Computed values

| Crystal | Symmetry | System | Theory | Remark | Result | lab value |
|---|---|---|---|---|---|---|
| trigonal CsInBiH | No. 156 | ε_biax = +2% in the (0001) plane | HSE06 | - | lattice constant a 4.882 Å; lattice constant c 6.705 Å; density 5.493 g/cm³; mean distance to the nearest neighbour 2.408 Å; shortest distance from H to its first shell of neighbours 1.829 Å; longest distance from H to its first shell of neighbours 1.829 Å | - |
| rhombohedral Au4In3Sn3Sb2 | No. 160 | ε_biax = +0.5% in the (0001) plane | r2SCAN | - | volume 25.1 Å³ per atom | - |
| trigonal TiMoVO6 | No. 163 | - | HSE06 | - | largest spin moment on one atom 1.729 μB | - |
| orthorhombic In3B3N4As2 | No. 38 | - | SCAN+rVV10 | doubtful | density of states within about 0.4 eV of the Fermi level 0.176 states/eV per atom | - |
| trigonal Mg3SeTe2 | No. 164 | - | PET-OMAD-S (machine-learned potential) | - | bulk modulus 53 GPa | - |
| HfO2 | P42/mnm | on the lattice of TaO2 | PBEsol | - | calculated smallest direct gap 3.108 eV | unstrained HfO2 (phase not stated): smallest direct gap = 5.9 eV |
| monoclinic Hf2Co3Ni4 | No. 12 | ε_biax = -2.4% in the (010) plane | WC | - | calculated band gap 0.00 eV | - |
| YMn2Co2 | I4/mmm | - | PBEsol | doubtful | volume 14.5 Å³ per atom | - |
| hexagonal perovskite BaNiO3 | - | - | WC | - | mean electron mass 1.29 electron masses | - |
| triclinic Cu2C3S3 | No. 2 | at 12 GPa | r2SCAN | - | density 4.499 g/cm³; mean distance to the nearest neighbour 1.729 Å; shortest distance from S to its first shell of neighbours 1.721 Å; longest distance from S to its first shell of neighbours 1.730 Å; change in volume -18.69 % | - |
| Zn2Hg2SSe3 | P3m1 | +1.6% biaxial strain in the (0001) plane | PBEsol | - | energy relative to the unstrained cell 3.370 meV/atom; mean in-plane stress, positive in tension 1.518 GPa | - |
| hexagonal YNi4B | No. 191 | ε_biax = +1% in the (0001) plane | PBEsol | - | volume 12.1 Å³ per atom | - |
| tetragonal CdS | No. 119 | lattice parameters set to MnS values | PBEsol | - | hole mass (harmonic mean over directions) 0.301 m_e; elastic constant C11 164.2 GPa; elastic constant C12 192.1 GPa; elastic constant C13 179.7 GPa; elastic constant C33 151.8 GPa; elastic constant C44 -9.00 GPa | unstrained CdS (phase not stated): hole mass = 0.8 m_e (weighted average) |
| D022 Pd3In | - | shear strain of +3.6% between the [100] and [001] directions | WC | - | density of states within about 0.2 eV of the Fermi level 0.440 states/eV per atom; mean Fermi velocity 5.919 10⁵ m/s; energy relative to the unstrained cell 5.430 meV/atom; shear stress 3.062 GPa | - |
| hexagonal close-packed Li | - | - | r²SCAN-L | - | density of states within about 0.2 eV of the Fermi level 0.479 states/eV per atom; mean Fermi velocity 7.977 10⁵ m/s; energy relative to the bcc structure -15.54 meV/atom | - |
| trigonal Mo3VS3Se5 | No. 156 | - | rev-vdW-DF2 | - | net moment 0.06 μB per atom | - |
| Zr3PdNi3Bi4 | Pm | - | PBEsol | - | energy of formation -0.36 eV per atom | - |
| SrPdNiGa5 | Imm2 | - | r2SCAN | - | volume 18.0 Å³ per atom | - |
| trigonal Mo4Cu3Ni3 | No. 156 | lattice parameters set to Mo4Ru3Ni3 values | PBEsol | - | mean distance to the nearest neighbour 2.564 Å; mean distance from the Cu site to its 12 nearest neighbours 2.641 Å | - |
| orthorhombic Ag2HgSnS2Se2 | No. 38 | - | PBEsol | - | reflectance at 589 nm 27.01 %; refractive index at 589 nm 2.782; refractive index at 193 nm 1.997; extinction coefficient at 193 nm 1.821 | - |
| Cd4SnO5 | I4 | - | SOGGA | - | mean electron mass 0.67 electron masses | - |
| monoclinic Cu2GeO3 | No. 9 | - | r²SCAN0 | - | calculated smallest direct gap 2.522 eV | - |
| orthorhombic Ga6AsBi5 | No. 21 | - | PET-MAD-S 1.6 (machine-learned potential) | - | shear modulus (Hill average) 26.82 GPa; Young's modulus (Hill average) 67.16 GPa; Poisson's ratio (Hill average) 0.252; longitudinal speed of sound in a polycrystal 3.399 km/s; transverse speed of sound in a polycrystal 1.957 km/s; elastic Debye temperature 207.3 K | - |
| monoclinic Cr2P2O7 | No. 14 | lattice parameters set to Co2P2O7 values | HSE06 | - | net moment 0.73 μB per atom | - |
| tetragonal Ta4RhSn | No. 97 | - | r2SCAN | - | bulk modulus 208 GPa | - |
| rhombohedral In4Al3P5As2 | No. 160 | - | optB88-vdW | doubtful: the result may owe much to the strain of another method's geometry | calculated band gap 1.04 eV | - |
| orthorhombic FeCo3 | No. 59 | at 2.5 GPa | MEAM (force field) | - | volume 11.2 Å³ per atom | - |
| ZrGeO4 | P-4m2 | - | SCAN | - | calculated smallest direct gap 1.583 eV | - |
| HfZr2Pt4Ge4 | Immm | at 2 GPa | PBEsol | - | volume 16.7 Å³ per atom | - |
| tetragonal Sr3Ru2O7 | - | ε_biax = +2% in the (110) plane | r2SCAN | - | lattice constant a 3.947 Å; lattice constant c 20.70 Å; density 5.943 g/cm³; mean distance to the nearest neighbour 2.139 Å; shortest distance from Sr to its first shell of neighbours 2.523 Å; longest distance from Sr to its first shell of neighbours 2.850 Å | unstrained Sr3Ru2O7 (body-centred tetragonal, n=2 Ruddlesden-Popper, I4/mmm): a = 3.89, c = 20.732 Å (single crystal) |
| trigonal BaZnO2 | No. 152 | - | r2SCAN | - | volume 16.8 Å³ per atom | volume = 16.84 Å³/atom (diffraction) |
| CaLa3Au2Si2 | P1 | - | PBEsol | - | volume 25.7 Å³ per atom | - |